Simulation summary

* HfTaNbCu (F-43m): DFT (PBEsol) Debye temperature (elastic) 286.7 K
* magnesium titanium nitride (MgTi3N) (Pm-3m): r2SCAN meta-GGA theoretical density 4.127 g cm⁻³, average nearest-neighbour interatomic distance 2.265 Å, lattice parameter along the a axis 4.183 Å, mean distance between the titanium site and the 2 closest atoms 2.092 Å
* scandium gallium nitride (ScGaN2) (C2/m): DFT (PBEsol) mean distance between the gallium site and the 6 closest atoms 2.160 Å
* Ga2Se3 (R-3c): HSE06 hybrid DFT volume per atom 21.4 Å^3/atom; vs experiment: Ga2Se3 (Cc): volume = 24.56 Å³/atom (diffraction)
* BrCl3Li4 (Pm-3m), +2.4% biaxial strain in the (001) plane, other dimensions held: HSE06 hybrid DFT (remark: without LO-TO splitting) top zone-centre optical mode 281 cm-1
* Ir2RhCu (I-4m2): SevenNet-0 (machine-learned potential) isotropic shear modulus μ (Hill approximation) 55.88 GPa, aggregate Young's modulus Y (VRH) 157.0 GPa, elastic tensor component C11 326.9 GPa, elastic tensor component C12 246.0 GPa, elastic tensor component C13 255.7 GPa, elastic tensor component C33 308.7 GPa
* intermetallic Ca2AgGa (Fm-3m): HSE12s compression modulus 37 GPa
* In2Te2BrI (Cm): PET-OMat-S+D3(BJ) (machine-learned potential) isotropic shear modulus μ (Hill approximation) 7.07 GPa, aggregate Young's modulus Y (VRH) 17.90 GPa, Poisson's ratio (Voigt–Reuss–Hill average) 0.266
* potassium tin hafnium selenide (K2SnHfSe4) (P2/m): DFT (PBEsol) isotropic shear modulus μ (Hill approximation) 24.24 GPa, aggregate Young's modulus Y (VRH) 59.93 GPa, Poisson's ratio (Voigt–Reuss–Hill average) 0.236, longitudinal acoustic velocity (polycrystalline average) 3.656 km s⁻¹, S-wave velocity of the polycrystalline material 2.148 km s⁻¹, Debye temperature (elastic) 235.4 K
* W3MoRu2 (P4/mmm): HSE12s (remark: without LO-TO splitting) top zone-centre optical mode 257 cm-1
* molybdenum nitride (MoN2) (P6_3/mmc), at 10 GPa: mBEEF volume per atom 9.1 Å^3/atom
* InSbS3 (Cmc21), +1.2% uniaxial strain along [010]: rVV10 minimum optical phonon frequency ω_min at the Γ point (imaginary modes negative) 21.29 cm-1
* C2LaNY2 (P-3m1), +2% biaxial strain in the (0001) plane: r2SCAN meta-GGA volume per atom 17.6 Å^3/atom
* sodium gold chloride (Na4AuCl3) (Pm-3m): PET-MAD-S 1.6 (machine-learned potential) enthalpy of formation -1.56 eV/atom
* intermetallic La2PtAu (R-3m): PET-OMat-S (machine-learned potential) elastic tensor component C44 28.06 GPa, Poisson's ratio (Voigt–Reuss–Hill average) 0.360, longitudinal acoustic velocity (polycrystalline average) 2.980 km s⁻¹, S-wave velocity of the polycrystalline material 1.393 km s⁻¹, Debye temperature (elastic) 152.1 K
* ScMoN3 (Pmc21): HSE06 hybrid DFT enthalpy of formation -0.79 eV/atom
* NaLi2Nb3O6 (Cm): r2SCAN meta-GGA minimum optical phonon frequency ω_min at the Γ point (imaginary modes negative) 167.8 cm-1
* intermetallic SrHg2Sn2 (I4/mmm): PET-OMAD-S (machine-learned potential) (remark: without LO-TO splitting) top zone-centre optical mode 139 cm-1
* aluminum germanide (Al3Ge) (Pm-3m): PET-OMAD-S (machine-learned potential) longitudinal acoustic velocity (polycrystalline average) 5.066 km s⁻¹, S-wave velocity of the polycrystalline material 2.269 km s⁻¹, Debye temperature (elastic) 299.2 K
* V3Mo3Pd2 (R32): DFT (PBEsol) calculated band gap Eg 0.00 eV
* intermetallic NbV3Ni8 (Immm): HSE06 hybrid DFT calculated band gap Eg 0.00 eV
* intermetallic Cu2NiIn (P4/mmm): MACE-MPA-0 (machine-learned potential) (remark: without LO-TO splitting) top zone-centre optical mode 203 cm-1
* intermetallic MoNi3Al2 (P4/mmm): r2SCAN meta-GGA volume per atom 12.1 Å^3/atom
* cesium lithium indium iodide (Cs2LiInI4) (P2/m): DFT (PBEsol) enthalpy of formation -1.28 eV/atom